rhombohedral Li2MgMnPd4 (R-3m), -3.6% biaxial strain in the (0001) plane | SCAN | density of states within about 0.2 eV of the Fermi level 0.211 states/eV per atom | spin polarisation near the Fermi level 0.57 % | largest spin moment on one atom 4.081 μB | energy relative to the unstrained cell 26.56 meV/atom | mean in-plane stress, positive in tension -8.549 GPa
hexagonal Ti7V (P-6m2) | r²SCAN | density of states within about 0.2 eV of the Fermi level 1.160 states/eV per atom
CuNi3Sn2Bi (Cm), +1% uniaxial strain along [001] | PBE | density of states within about 0.2 eV of the Fermi level 0.581 states/eV per atom | energy relative to the unstrained cell 0.324 meV/atom | uniaxial stress, positive in tension 0.578 GPa
fcc potassium | LDA | density of states within about 0.2 eV of the Fermi level 0.726 states/eV per atom | mean Fermi velocity 8.053 10⁵ m/s | Drude plasma energy (mean over directions) 4.165 eV | resistivity times mean free path, ρλ (mean over directions) 22.36 10⁻¹⁶ Ω m²; vs expt.: K (Im-3m): plasma energy = 3.9 eV
orthorhombic MoRu3Si3Zr2 (Amm2), -2% uniaxial strain along [100] | PBE | density of states within about 0.2 eV of the Fermi level 0.607 states/eV per atom
bcc gold | SCAN (remark: doubtful) | density of states within about 0.2 eV of the Fermi level 0.272 states/eV per atom
hexagonal dinickel silicide | PBE | density of states within about 0.2 eV of the Fermi level 0.589 states/eV per atom
monoclinic CoNiRu (C2/m) | PBEsol | density of states within about 0.2 eV of the Fermi level 1.375 states/eV per atom | spin polarisation near the Fermi level -16.89 % | largest spin moment on one atom 1.372 μB
rhombohedral CMoSiTa (R3m) | r²SCAN | density of states within about 0.2 eV of the Fermi level 0.769 states/eV per atom | mean Fermi velocity 3.899 10⁵ m/s
Si4C (Cm), +1% biaxial strain in the (0001) plane | PBEsol | density of states within about 0.2 eV of the Fermi level 0.127 states/eV per atom | energy relative to the unstrained cell 1.620 meV/atom | mean in-plane stress, positive in tension 1.803 GPa
hexagonal C2SiW (P63mc) | LDA | density of states within about 0.2 eV of the Fermi level 0.479 states/eV per atom
rhombohedral bismuth ferrite (R3c), -0.5% uniaxial strain along [11-20] | PBE (remark: not the ground state) | density of states within about 0.2 eV of the Fermi level 0.603 states/eV per atom | spin polarisation near the Fermi level -56.55 % | largest spin moment on one atom 3.351 μB | energy relative to the unstrained cell 0.147 meV/atom | uniaxial stress, positive in tension -0.600 GPa; vs expt.: unstrained BiFeO3 (rhombohedrally distorted perovskite, R3c): ordered moment = 4.11 μB (single crystal, for Fe)
CrSbS3, sheet, +1.2% biaxial strain in its plane | PBEsol | density of states within about 0.2 eV of the Fermi level 0.481 states/eV per atom | spin polarisation near the Fermi level 91.85 % | largest spin moment on one atom 2.728 μB | energy relative to the unstrained cell 1.067 meV/atom | mean in-plane stress, positive in tension 0.781 N/m
tetragonal AgHfTi (I4mm), -0.5% biaxial strain in the (100) plane | PBEsol | density of states within about 0.2 eV of the Fermi level 0.495 states/eV per atom | mean Fermi velocity 4.060 10⁵ m/s | energy relative to the unstrained cell 0.630 meV/atom | mean in-plane stress, positive in tension -1.022 GPa
Li6CoSb2 (P-62m) | LDA (remark: doubtful) | density of states within about 0.2 eV of the Fermi level 0.611 states/eV per atom
monoclinic CoNi2Pd3 (C2/m), -4.5% uniaxial strain along [001], other dimensions held | LDA | density of states within about 0.2 eV of the Fermi level 1.249 states/eV per atom | spin polarisation near the Fermi level -65.45 % | largest spin moment on one atom 1.808 μB | energy relative to the unstrained cell 33.51 meV/atom | uniaxial stress, positive in tension -20.44 GPa
TaAsCl, sheet, +0.8% uniaxial strain along a shortest lattice vector | AM05 (remark: doubtful: the cells may differ in a second way, such as a distortion that only some of them made, so their differences needn't come from the stated change) | density of states within about 0.2 eV of the Fermi level 0.441 states/eV per atom
Mo2Se5Te3Zr2, sheet | PW91 | density of states within about 0.2 eV of the Fermi level 0.758 states/eV per atom
trigonal C3Ta2W (P-3m1) | r²SCAN | density of states within about 0.2 eV of the Fermi level 0.362 states/eV per atom
orthorhombic ordered Ge0.25Si0.75C (Pmm2) | GFN1-xTB (tight binding) | density of states within about 0.2 eV of the Fermi level 0.221 states/eV per atom
monoclinic CdCu2MgO4 (Pm), +2.4% shear strain between [010] and [100] | PBEsol | density of states within about 0.2 eV of the Fermi level 0.660 states/eV per atom | spin polarisation near the Fermi level -3.27 % | largest spin moment on one atom 0.434 μB | shear stress 0.538 GPa
monoclinic MoSi6W2 (C2/m), +2.4% uniaxial strain along [001] | BLYP (remark: doubtful) | density of states within about 0.2 eV of the Fermi level 0.090 states/eV per atom
ZrMoN2 (R-3m) | PBE | density of states within about 0.2 eV of the Fermi level 0.534 states/eV per atom
trigonal As3BIn2 (P3m1), on the lattice of Ga2BAs3 | PBE | density of states within about 0.2 eV of the Fermi level 0.077 states/eV per atom
PdNi (R-3m), -2% biaxial strain in the (0001) plane | LDA | density of states within about 0.2 eV of the Fermi level 1.640 states/eV per atom | mean Fermi velocity 2.977 10⁵ m/s | spin polarisation near the Fermi level -67.44 % | largest spin moment on one atom 0.723 μB | energy relative to the unstrained cell 13.64 meV/atom | mean in-plane stress, positive in tension -9.091 GPa
B2 cobalt aluminide, at 12 GPa | PW91 | density of states within about 0.2 eV of the Fermi level 0.377 states/eV per atom | mean Fermi velocity 3.022 10⁵ m/s
Mg4As2S (P4/mmm) | PBE+D4 | density of states within about 0.2 eV of the Fermi level 0.375 states/eV per atom
Hf2CN (R-3m), +3% biaxial strain in the (11-20) plane, other dimensions held | r²SCAN | density of states within about 0.2 eV of the Fermi level 0.227 states/eV per atom | mean Fermi velocity 8.967 10⁵ m/s | energy relative to the unstrained cell 41.31 meV/atom | mean in-plane stress, positive in tension 17.40 GPa
hexagonal manganese telluride (MnTe) (P63/mmc), +3.38% shear strain between [0001] and [11-20] | rSCAN (remark: doubtful) | density of states within about 0.2 eV of the Fermi level 0.029 states/eV per atom
orthorhombic HIIn2Se2 (Pmm2), on the lattice of Y2Se2HI | LDA | density of states within about 0.2 eV of the Fermi level 0.542 states/eV per atom
hexagonal tungsten (W) (P63/mmc) | PBEsol | density of states within about 0.2 eV of the Fermi level 1.007 states/eV per atom
TaNbCN (P3m1), +0.5% biaxial strain in the (0001) plane | PBEsol | density of states within about 0.2 eV of the Fermi level 0.417 states/eV per atom | mean Fermi velocity 4.555 10⁵ m/s